1. Sb₄Se₂STe₃ (Cm), ε_biax = +3% in the (010) plane: DFT (PBEsol) atomic volume 29.3 Å³ per atom
2. SnSi₅C₂Ge₄ (Pm), (001) biaxial strain, ε∥ = -1.5%, ε⊥ = 0: WC (remark: doubtful) electronic density of states near the Fermi level (within about 0.4 eV) 0.203 states/eV per atom
3. wurtzite ZnO, pressure: 2 GPa: DFT (PBEsol) lattice constant a 3.223 Å, lattice parameter c 5.202 Å, density ρ 5.774 g cm⁻³, mean distance to the closest neighbouring atom 1.965 Å, min. Zn–1NN distance 1.965 Å, first-shell Zn bond distance (max.) 1.972 Å [lab value: ZnO (wurtzite, P63mc) at ambient pressure: a = 3.249, c = 5.207 Å (298 K, natural zincite); ZnO (zincite, P63mc) at ambient pressure: density = 5.6 g/cm³]
4. ordered Cd₀.₂₅Zn₀.₇₅O (Cm), uniaxially strained by +1% along [100]: DFT (PBE) theoretical E_gap 0.31 eV [lab value: Cd0.25Zn0.75O (alloy, P63mc): band gap = 2.46 eV (film, near-band-edge luminescence)]
5. W₃SnS₄Te₄ (P3m1): SevenNet-0 (machine-learned potential) (remark: doubtful: it includes the strain energy of another functional's geometry) ΔHf -0.33 eV atom⁻¹
6. HfZr3Se8 (C222): DFT (PBE) atomic volume 27.1 Å³ per atom
7. NaPF₆ (Fm-3m): PET-OMAD-S (machine-learned potential) B0 22 GPa
8. Sc3InGa2N6 (P3m1): r2SCANh theoretical lowest direct band-gap energy E_dir 2.712 eV
9. Mg4HfSnSi2N8 (P1): DFT (PBEsol) density ρ 4.781 g cm⁻³, mean distance to the closest neighbouring atom 1.867 Å, lattice constant a 5.202 Å, unit-cell parameter b 5.651 Å, lattice parameter c 6.648 Å, avg. NN distance at the Hf site (4 neighbors) 2.040 Å
10. O3-NaCrO₂ (R-3m), uniaxially strained by -1% along [1-100]: MACE-MPA-0+D3(BJ) (machine-learned potential) (remark: not the ground state) atomic volume 10.5 Å³ per atom
11. BaPdNiAs₂ (I-4m2): DFT (PBEsol) ΔHf -0.68 eV atom⁻¹
12. ordered Cs₀.₅Na₀.₅F (R-3m): SevenNet-0 (machine-learned potential) atomic volume 20.2 Å³ per atom
13. ordered Hf₀.₅Zr₀.₅Se₂ (Cmmm): DFT (PBEsol) atomic volume 25.6 Å³ per atom
14. In₃GaSe₃S, 2D sheet, ε_biax = +1.5% in plane: DFT (PBE) average electron effective mass 0.18 m₀
15. CsKCdSe₂ (P-4m2): DFT (LDA) (remark: without LO-TO splitting) top zone-centre optical mode 156 cm-1
16. Fe₂Ni₂N (Cmmm): DFT (PBEsol) ΔHf -0.02 eV atom⁻¹
17. GaAlPAs (Pmm2), -2.4% uniaxial strain along [010]: DFT (PBEsol) average electron effective mass 0.32 m₀
18. AgAl4 (P-6m2), +1% biaxial strain in the (11-20) plane: EAM (force field) (remark: doubtful: it relaxed to a cell whose proportions differ from the given one's by over 8%) ΔE vs. the undeformed cell 1.379 meV/atom, average in-plane stress (σxx + σyy)/2 (tensile > 0) 1.272 GPa
19. Zn₁₀SSe₈Te (Cm): PET-MAD-S 1.6 (machine-learned potential) B0 60 GPa
20. RuNiAl₂ (P4/mmm), ε_biax = +1.6% in the (001) plane: DFT (PBEsol) lowest zone-centre optic mode frequency (negative when imaginary) 161.2 cm-1
21. Ge₇Se₆Te (C2/m), pressure: 3 GPa: MACE-MPA-0 (machine-learned potential) atomic volume 22.2 Å³ per atom
22. LaAuCoGe₂ (I-4m2): DFT (PBEsol) net spin moment 0.27 μ_B/atom
23. Cd₃SeTe₂ (Imm2), ε_biax = +1.5% in the (010) plane: DFT (r2SCAN) lattice constant a 4.613 Å, unit-cell parameter b 13.44 Å, lattice parameter c 6.496 Å, density ρ 5.537 g cm⁻³, mean distance to the closest neighbouring atom 2.738 Å, min. Se–1NN distance 2.673 Å
24. TaWCo (P3m1): EAM (force field) atomic volume 15.3 Å³ per atom